1T-PdTe2
functional: MS2
volume per atom: 24 Å3/atom
experiment: volume 23.90 Å³/atom (113 K, diffraction)

grossular garnet Ca3Al2Si3O12
functional: SCAN
bulk modulus B_0: 174 GPa
experiment: bulk modulus 168.4 GPa (cubic garnet, single crystal, Brillouin spectroscopy)

Zn2Te3O8 (space group C2/c, no. 15)
functional: HSE
high-frequency dielectric constant: 3.71

V2GeC (space group P6_3/mmc, no. 194)
functional: r²SCAN-L
total magnetic moment per atom: 0.0 μB/atom

Na2In2SiS6 (space group Cc), on the r2SCAN structure
functional: G0W0@r²SCAN, plus r²SCAN's shift by spin-orbit coupling
computed min. direct gap: 4.17 eV
experiment: band gap 3.27 eV (monoclinic)

TiBr2 (space group P-3m1, no. 164)
functional: r²SCANh
computed min. direct gap: 2.33 eV

BaCu2GeS4 (space group P3121), on the r2SCAN structure
functional: LC-ωPBE
computed energy band gap: 7.2 eV
experiment: band gap 2.49 eV (UV-vis diffuse reflectance)

L21 Pd2ZrIn
functional: r²SCAN+D3
unit-cell parameter a: 6.545 Å
experiment: a = 6.553 Å (polycrystal, powder X-ray diffraction)

Ba2BiInSe5 (space group Cmc2_1, no. 36), on the r2SCAN+rVV10 structure
functional: QSGW
computed energy band gap: 2.4 eV
experiment: optical gap 1.4 eV (powder, 298 K, diffuse reflectance)

rock-salt CrN (space group Fm-3m, no. 225)
functional: optB88-vdW
rigidity modulus μ of the isotropic aggregate: 155 GPa
isotropic Young's modulus: 388 GPa
ν (polycrystalline): 0.246
experiment: Young's modulus 400 GPa (B1-NaCl); CrN (Fm-3m): Poisson's ratio 0.22 (film)

rock-salt HfC (space group Fm-3m, no. 225)
functional: r²SCAN
bulk modulus B_0: 246 GPa
experiment: bulk modulus 242 GPa (room-temperature experiment of Brown et al. 1966)

fluorite CaF2
functional: rVV10
rigidity modulus μ of the isotropic aggregate: 40.8 GPa
isotropic Young's modulus: 106 GPa
ν (polycrystalline): 0.297
C11: 164 GPa
C12: 48.2 GPa
C13: 48.2 GPa
experiment: shear modulus 43.1 GPa (273.1 K, Hill average of single-crystal constants), Young's modulus 99 GPa (polycrystal), Poisson's ratio 0.29 (cubic, polycrystal, 293 K), C11 164 GPa (fluorite, single crystal), C12 44.8 GPa (fluorite, single crystal, 298 K)

D022 TiAl3 (space group I4/mmm)
functional: revPBE
E_form: -0.4 eV/atom
experiment: formation enthalpy -142.3 kJ/mol (γ)

orthorhombic BaBr2 (space group Pnma)
functional: HSE06+D3
unit-cell parameter a: 8.167 Å
cell length b: 4.890 Å
c: 9.833 Å
experiment: a = 8.276, b = 4.956, c = 9.919 Å (quoted from Brackett et al., on the paper's own axes)

diamond cubic Si (space group Fd-3m, no. 227)
functional: RPBE
C33: 149 GPa
C44: 73.6 GPa
C66: 73.6 GPa
experiment: C33 166.1 GPa (single crystal, sample axes, axes 1 and 2 not cube axes, laser ultrasonics group velocity), C44 79.6 GPa (diamond, single crystal, pure)

defect chalcopyrite HgIn2Te4, on the r2SCAN+rVV10 structure
functional: r²SCANh
computed min. direct gap: 1.43 eV
experiment: band gap 0.86 eV